HSEsol predicts that cuprite Cu2O has a theoretical smallest valence-to-conduction band gap at the same k-point of 2.087 eV. Measurements on it find a band gap of 2.1 eV (cuprite).
GW (G0W0 from PBE) gives half-Heusler TiCoSb a theoretical smallest valence-to-conduction band gap at the same k-point of 2.151 eV.
HSEsol gives AlB2N2P (P3m1, trigonal) ((0001) plane strained biaxially by -3%) (remark: doubtful: the gap is so narrow that the bands may be crossed or inverted) a theoretical smallest valence-to-conduction band gap at the same k-point of 2.268 eV.
rev-vdW-DF2 gives antifluorite Li2S (Fm-3m, cubic) ((110) plane strained biaxially by +3%) a theoretical smallest valence-to-conduction band gap at the same k-point of 3.880 eV.
PBEsol gives cubic CsGeBr3 a theoretical smallest valence-to-conduction band gap at the same k-point of 0.316 eV.
PBE gives c-BN ((110) plane strained biaxially by -2%) a theoretical smallest valence-to-conduction band gap at the same k-point of 8.665 eV. Experimentally, BN (hexagonal (layered), P63/mmc) has a smallest direct gap of 6.42 eV (film, 300 K, photocurrent excitation spectroscopy).
PBE0@PBE predicts that InAl2As2Sb (I-4m2, tetragonal) (lattice fixed to that of GaAl2As2Sb) has a theoretical smallest valence-to-conduction band gap at the same k-point of 2.294 eV.
LDA gives cubic VFeSb a theoretical smallest valence-to-conduction band gap at the same k-point of 1.009 eV.
HSE06@PBE predicts that PbCdSe2 (R-3m, rhombohedral) has a theoretical smallest valence-to-conduction band gap at the same k-point of 1.190 eV.
LDA gives chalcopyrite CuInTe2 (6 GPa) a theoretical smallest valence-to-conduction band gap at the same k-point of 0.393 eV. As measured, CuInTe2 (chalcopyrite, I-42d) at ambient pressure has a band gap of 0.95 eV (298 K).
B3LYP predicts that TiSiC2 (P3m1, trigonal) has a theoretical smallest valence-to-conduction band gap at the same k-point of 2.128 eV.
HSE06 predicts that ordered Si0.5Ge0.5 (Pmma, orthorhombic) has a theoretical smallest valence-to-conduction band gap at the same k-point of 1.202 eV.
HSE06@PBE gives LiZnPS4 (I-4, tetragonal) a theoretical smallest valence-to-conduction band gap at the same k-point of 4.260 eV.
HSE03 predicts that CuScO2 (R-3m, rhombohedral) (lattice fixed to that of CuGaO2) has a theoretical smallest valence-to-conduction band gap at the same k-point of 3.004 eV. In experiments on unstrained CuScO2 (3-layer polytype, R-3m), the optical gap is 3.88 eV (powder, UV-vis absorption spectra).
PBE0@PBE gives Cs2HgO2 (I4/mmm, tetragonal) a theoretical smallest valence-to-conduction band gap at the same k-point of 4.535 eV.
PBE+D3(BJ) gives β-CuCl a theoretical smallest valence-to-conduction band gap at the same k-point of 0.476 eV. Experimentally, CuCl (F-43m) has a band gap of 3.4 eV (0 K).
PBE predicts that PbZnS2 (P-4m2) (on the lattice of CdZnS2) has a theoretical smallest valence-to-conduction band gap at the same k-point of 1.658 eV.
GW (G0W0 from PBEsol) predicts that AlBN2 (P-4m2, tetragonal) ((110) plane strained biaxially by +2%) has a theoretical smallest valence-to-conduction band gap at the same k-point of 4.510 eV.
PBE+D3(BJ) predicts that rocksalt BaTe (Fm-3m, cubic) has a theoretical smallest valence-to-conduction band gap at the same k-point of 1.948 eV.
r²SCAN predicts that B1 BaS has a theoretical smallest valence-to-conduction band gap at the same k-point of 2.693 eV. Experimentally, it has a smallest direct gap of 3.94 eV (NaCl structure, 2 K, at X).
HSE06@PBE predicts that m-HfO2 has a theoretical smallest valence-to-conduction band gap at the same k-point of 5.972 eV. Experiment gives it a smallest direct gap of 5.61 eV (monoclinic, powder, 300 K, diffuse reflectance).
GW (G0W0 from PBEsol) gives zincblende GaP (0.5 GPa) a theoretical smallest valence-to-conduction band gap at the same k-point of 2.801 eV. In experiments on GaP (zincblende, F-43m) at ambient pressure, the smallest direct gap is 2.78 eV (300 K, at zone centre).
PBE+D3(BJ) gives antifluorite Na2O (15 GPa) a theoretical smallest valence-to-conduction band gap at the same k-point of 2.986 eV.
PBE+D4 gives MgO (Fm-3m, cubic) (+4.5% [001]/[110] shear strain) a theoretical smallest valence-to-conduction band gap at the same k-point of 4.498 eV. In the lab, unstrained MgO (Fm-3m) shows a band gap of 7.8 eV.
PBE0@PBE predicts that B2NP (P-4m2) (-0.5% biaxial strain in the (001) plane) has a theoretical smallest valence-to-conduction band gap at the same k-point of 2.807 eV.
LDA predicts that PbTiS3 (P4mm) (remark: doubtful: the gap is so narrow that the bands may be crossed or inverted) has a theoretical smallest valence-to-conduction band gap at the same k-point of 0.693 eV.
HSE06@PBE predicts that wurtzite ZnO (P6_3mc, hexagonal) ((0001) plane strained biaxially by +0.5%) has a theoretical smallest valence-to-conduction band gap at the same k-point of 2.580 eV. Experiment gives unstrained ZnO (P63mc) a band gap of 3.37 eV (powder, 10 K, photoluminescence).
HSE06@PBE gives cubic ZnSe ([001] axis strained by -2.4%, remaining dimensions unchanged) a theoretical smallest valence-to-conduction band gap at the same k-point of 2.448 eV. Experimentally, ZnSe (F-43m) has a band gap of 2.7 eV (p-type).
r²SCANh gives ordered ZnS0.5Se0.5 (P-4m2, tetragonal) ((001) plane strained biaxially by -2%) a theoretical smallest valence-to-conduction band gap at the same k-point of 2.898 eV.
PBE0@PBE gives c-Si (6 GPa) a theoretical smallest valence-to-conduction band gap at the same k-point of 3.941 eV. In the lab, Si (Fd-3m) at ambient pressure shows a smallest direct gap of 3.4 eV (298 K, at Γ).
HSE06@PBE gives cubic perovskite CsCaBr3 (Pm-3m, cubic) a theoretical smallest valence-to-conduction band gap at the same k-point of 5.909 eV.
PBEsol gives InBN2 (P-4m2, tetragonal) a theoretical smallest valence-to-conduction band gap at the same k-point of 0.777 eV.